DFT results

chalcopyrite copper indium diselenide (space group I-42d, No. 122) by PET-OMat-S+D3(BJ) (machine-learned potential) → atomic volume 24 Å^3/atom; vs experiment: volume = 24.29 Å³/atom (diffraction)
Nb2WIrO8 (space group Cmm2, No. 35) by DFT-PBE → D_calc 8.237 g cm⁻³, average nearest-neighbor distance 2.001 Å, cell length a 6.920 Å, cell length b 6.961 Å, lattice constant c 5.775 Å, average distance from the Ir site to its 6 nearest neighbors 2.038 Å
HfTaTi2O8 (space group Pmmm, No. 47), -0.5% biaxial strain in the (001) plane by DFT (r2SCAN) → distance from Ti to its farthest first-shell neighbor 2.037 Å, ε⊥ (normal to the (001) plane) 0.223 %
LaScTa2O8 (space group P2, No. 3) by PBE0 → calculated lowest direct bandgap 6.358 eV
rock salt zinc telluride (space group Fm-3m, No. 225) by DFT-PBE → atomic volume 24 Å^3/atom; vs experiment: ZnTe (F-43m): volume = 28.22 Å³/atom (diffraction)
Ga2AlAs3 (space group P3m1, No. 156) by PBE0@PBE → calculated VBM–CBM gap 1.9 eV
Zn4S2SeTe (space group P3m1) by DFT-PBEsol → formation energy from the elements -0.6 eV atom⁻¹
Sc2PBr (space group P4/mmm, No. 123) by DFT-PBE → formation energy from the elements -0.9 eV atom⁻¹
TiWSi4 (space group Amm2, No. 38) by DFT-PBEsol → density of states within about 0.2 eV of the Fermi energy 0.540 states/eV per atom
Ga3P2As (space group P3m1, No. 156), +1.6% biaxial strain in the (0001) plane, other dimensions held by PBE+D3 → direction-averaged hole mass mh (harmonic mean) 0.160 m_0
BaSr2Sn3O9 (space group P4/mmm, No. 123), +2.4% uniaxial strain along [110] by HSE06@PBE → calculated VBM–CBM gap 2.7 eV
Mg3ZnTe4 (space group Cmmm), +1.5% uniaxial strain along [001] by DFT (r2SCAN) → cell length a 8.447 Å, cell length b 11.62 Å, lattice constant c 4.272 Å, D_calc 5.137 g cm⁻³, average nearest-neighbor distance 2.820 Å, shortest Te nearest-neighbour distance 2.669 Å
Mg2CdZnO4 (space group P4/mmm, No. 123) by SevenNet-l3i5 (machine-learned potential) → formation energy from the elements -1.8 eV atom⁻¹
Hf3SSe5 (space group R3), -0.5% biaxial strain in the (0001) plane by r2SCAN+D3(BJ) (remark: doubtful) → direction-averaged hole mass mh (harmonic mean) 0.289 m_0
AlIn2N3 (space group P-3m1, No. 164) by PET-OMAD-S (machine-learned potential) → Voigt–Reuss–Hill shear modulus 114.8 GPa, modulus of elasticity (Hill average) 286.2 GPa, elastic stiffness c11 349.4 GPa, elastic stiffness c12 132.0 GPa, elastic stiffness c13 80.68 GPa, elastic stiffness c33 411.2 GPa
BaHfInSi2 (space group Cmmm, No. 65) by DFT-PBE → formation energy from the elements -0.2 eV atom⁻¹
Fe9Ga2Ge (space group I4/mmm) by PET-OMat-S (machine-learned potential) → Voigt–Reuss–Hill shear modulus 44.97 GPa, modulus of elasticity (Hill average) 119.1 GPa, elastic stiffness c11 237.1 GPa, elastic stiffness c12 -6.39 GPa, elastic stiffness c13 109.0 GPa, elastic stiffness c33 121.9 GPa
Li5PS4Cl2 (space group Amm2, No. 38) by DFT-PBE → direction-averaged hole mass mh (harmonic mean) 1.471 m_0
ZrTiO4 (space group Pc), -1.2% biaxial strain in the (010) plane by DFT (LDA) → cell length a 4.853 Å, cell length b 4.980 Å, lattice constant c 5.229 Å, D_calc 5.371 g cm⁻³, average nearest-neighbor distance 1.894 Å, shortest Zr nearest-neighbour distance 2.038 Å; vs experiment: unstrained ZrTiO4 (orthorhombic, Pbcn): density = 5.15 g/cm³ (theoretical density from unit cell)
Lu2CoAl8 (space group P4/mmm, No. 123), at 6 GPa by DFT-PBEsol → atomic volume 16 Å^3/atom
YLuAl2O6 (space group P-3m1), -0.8% biaxial strain in the (10-10) plane by HSE06@PBE → calculated VBM–CBM gap 5.3 eV
ordered Sb2S1.5Te1.5 (space group C2/m, No. 12), +2.4% uniaxial strain along [001], other dimensions held by PBE+D3(BJ) → strain energy Es 3.334 meV atom⁻¹, uniaxial stress (tension positive) 1.586 GPa
Hf3Zr2N5 (space group Immm), +1% biaxial strain in the (100) plane by DFT-PBE → density of states within about 0.2 eV of the Fermi energy 0.312 states/eV per atom, strain energy Es 3.441 meV atom⁻¹, average in-plane normal stress (+ tensile, − compressive) 4.855 GPa
BiInSTe2, sheet by PBE0@PBE → calculated lowest direct bandgap 1.990 eV